When BiIn3S6 (space group P21/m) is calculated with PBEsol, the average volume per atom is 23 Å³/atom. When SrZrO3 (space group C2/c) is calculated with r²SCAN+D3(BJ), the average volume per atom is 15 Å³/atom. In the lab, SrZrO3 (Pnma) shows a volume of 13.79 Å³/atom (diffraction). We ran HSE06 on orthorhombic AuGaSe₂ (space group Pna2₁, no. 33) and found that its average volume per atom is 26 Å³/atom. When orthorhombic Ta₄Mo₂Zn₃Ga (space group Amm2, no. 38) is calculated with r2SCAN, the average volume per atom is 16 Å³/atom.